AlMg₆LiO₈ (space group #123) by DFT (PBE) -> volume 9.3 Å³ per atom
NbTaC (space group P3m1) by DFT (PBE) -> density of states within about 0.2 eV of the Fermi level 0.287 states/eV per atom, mean Fermi velocity 3.253 10⁵ m/s, shear modulus (Hill average) 127.0 GPa, Young's modulus (Hill average) 324.0 GPa, elastic constant C11 440.7 GPa, elastic constant C12 150.1 GPa
Fe₃Ni₂ (space group #71) by DFT (PBE) -> magnetic moment 1.80 μB per atom; vs expt.: Fe0.6Ni0.4 (alloy, Fm-3m): saturation moment per atom = 1.8 μB (experimental value quoted from Swartzendruber et al.)
beta-Sn (space group I41/amd), -0.8% uniaxial strain along [110] by PET-OMAD-S (machine-learned potential) (remark: without LO-TO splitting) -> highest zone-center phonon 132 cm⁻¹; vs expt.: Sn (β-Sn, I41/amd): highest zone-centre phonon = 126.6 cm⁻¹ (Γ5 mode, zero-pressure value of fit to pressure data, Raman spectroscopy)
SnNi₃TeO₈ (space group #43) by r2SCAN meta-GGA -> calculated gap between filled and empty bands at the mesh's k-points, which can be wider than the band gap (0 if under 0.1 eV) 0.38 eV
AlIn₂PAs₂ (space group #8) by PBE+D3(BJ) -> volume 25.4 Å³ per atom
SbGaS₂Te (space group #44), at p = 3 GPa by r2SCAN meta-GGA -> lattice constant a 6.967 Å, lattice constant b 8.892 Å, lattice constant c 8.850 Å, density 4.643 g/cm³, mean distance to the nearest neighbour 2.433 Å, shortest distance from Sb to its first shell of neighbours 2.507 Å
ordered MoSe₁.₇₅Te₀.₂₅ (space group #6) by SevenNet-0+D3(BJ) (machine-learned potential) -> volume 20.7 Å³ per atom
LiCaSn (space group P63/mmc) by PBE+rVV10L (remark: doubtful: it includes the strain energy of another functional's geometry) -> formation energy -0.43 eV per atom
AgO (space group P42/mmc) by r2SCAN meta-GGA -> density of states within about 0.2 eV of the Fermi level 0.435 states/eV per atom, mean Fermi velocity 3.577 10⁵ m/s
chalcopyrite cadmium tin phosphide, at the lattice parameters of CdSnAs₂ by PET-OMat-S (machine-learned potential) -> elastic constant C44 32.28 GPa, Poisson's ratio (Hill average) 0.147, longitudinal speed of sound in a polycrystal 3.860 km/s, transverse speed of sound in a polycrystal 2.482 km/s, elastic Debye temperature 262.3 K; vs expt.: unstrained CdSnP2 (chalcopyrite, I-42d): Debye temperature = 264 K
MoSSe (space group #156) by HSE06@PBE -> calculated band gap 0.76 eV; vs expt.: MoSSe (P3m1): optical gap = 1.68 eV (film, 1 layer, photoluminescence)